When MgAg2SiSSe3 in Cm is calculated with BLYP (remark: doubtful), the hole mass (harmonic mean over directions) is 0.837 m_e. When CaNiF6 in R-3 (+4.5% uniaxial strain along [1-100]) is calculated with PET-MAD-S 1.6+D3(BJ) (machine-learned potential), the energy relative to the unstrained cell is 1.815 meV/atom and the uniaxial stress, positive in tension is 1.101 GPa. When BeCuGaSe3 in Cm is calculated with r2SCAN+D4 (remark: doubtful: it includes the strain energy of another functional's geometry), the energy of formation is -0.67 eV per atom. We ran PBEsol on cubic VFeCoGa in F-43m (-0.8% biaxial strain parallel to (001)) (remark: without LO-TO splitting) and found that its top optical phonon is 260 cm⁻¹. We ran PBEsol on trigonal La2YO3 in P-3m1 (+1.2% biaxial strain parallel to (0001)) (remark: without LO-TO splitting) and found that its top optical phonon is 368 cm⁻¹. We ran r2SCAN+rVV10 on rhombohedral Pb2SnBr6 in R-3m (at a pressure of 2 GPa) and found that its calculated band gap is 2.26 eV. When CsHF in C2/m (-1.5% uniaxial strain along [100]) is calculated with PBEsol, the calculated band gap is 5.59 eV. When triclinic Cd4Zn2Se2Te3S in P1 (+1% biaxial strain parallel to (100)) is calculated with MACE-MPA-0 (machine-learned potential), the lowest optical phonon at the zone centre (negative if imaginary) is 37.49 cm⁻¹. We ran LDA on trigonal TiTaCN in P31m (lattice parameters set to VTaCN values) and found that its density of states within about 0.4 eV of the Fermi level is 0.433 states/eV per atom. We ran HSE12s on Heusler Co2FeSn in Fm-3m and found that its net moment is 1.70 μB per atom. Experiment gives Co2FeSn (Fm-3m) a saturation moment per atom of 1.295 μB (film, 5 K, magnetometry). We ran PET-MAD-S 1.6 (machine-learned potential) on trigonal ordered Mg0.25Cd0.75Se0.25Te0.75 in P3m1 (ε_[11-20] = +0.75%, uniaxial) (remark: without LO-TO splitting) and found that its top optical phonon is 268 cm⁻¹. We ran mBEEF on tetragonal YTa2Ge2 in I4/mmm and found that its energy of formation is -0.56 eV per atom. When orthorhombic ordered MgAl1.5In1.5 in C222 is calculated with r2SCAN+rVV10+SOC, the volume is 20.5 Å³ per atom. When rhombohedral ordered In0.2Ga0.8As in R3m is calculated with PBEsol, the elastic constant C44 is 33.53 GPa, the Poisson's ratio (Hill average) is 0.257, the Vickers hardness (empirical estimate) is 5.697 GPa, the longitudinal speed of sound in a polycrystal is 4.632 km/s, the transverse speed of sound in a polycrystal is 2.650 km/s and the elastic Debye temperature is 305.0 K. We ran MGGAC on hexagonal SrNiCuSi in P6_3mc and found that its density of states within about 0.2 eV of the Fermi level is 0.426 states/eV per atom. When Ti4Fe in I4/m is calculated with MACE-MPA-0 (machine-learned potential), the energy of formation is -0.14 eV per atom.